Task: estimate the HSE result for Ag2InF5 (Cmcm) (biaxial ε∥ = +0.5%, (010) plane).
Answer: calculated bandgap energy 2.94 eV

Q: What does TPSSh give for HgGe2O5 (P-1)?
A: The calculated bandgap energy is 2.01 eV.

Task: estimate the mBEEF result for La5V2O12 (C2/m) (moments aligned ferromagnetically).
Answer: calculated bandgap energy 0.70 eV

Task: estimate the GGA-PBEsol result for Pb3S2Te (P-3m1) (P-3m1 atomic arrangement with 17% mixed pairs).
Answer: calculated bandgap energy 0.29 eV

Experimentally, C18H12N2O2 (P-1) has an optical gap of 2.1 eV (film, UV-Vis absorption onset).
Q: What does HSE06+D3(BJ) give for C18H12N2O2 (P-1)?
A: The calculated bandgap energy is 1.91 eV.

Task: estimate the PBEsol0 result for ScCsTe2O8 (P-3m1).
Answer: calculated bandgap energy 5.47 eV

Task: estimate the HSE result for Cs2RhBr5 (P4/mmm) (remark: doubtful).
Answer: calculated bandgap energy 0.76 eV

Q: What does HSE06+D3(BJ) give for C6H3Cl2NO2 (P2_1/m) (P = 4 GPa)?
A: The calculated bandgap energy is 2.90 eV.